Calculated properties

compound	space group	system	theory	remark	top optical phonon [cm⁻¹]	lab value
zinc blende AlAs	F-43m, No. 216	at 3 GPa	GGA-PBEsol	without LO-TO splitting	369	AlAs (zinc blende, F-43m) at ambient pressure: highest zone-centre phonon 363 cm⁻¹ (Raman)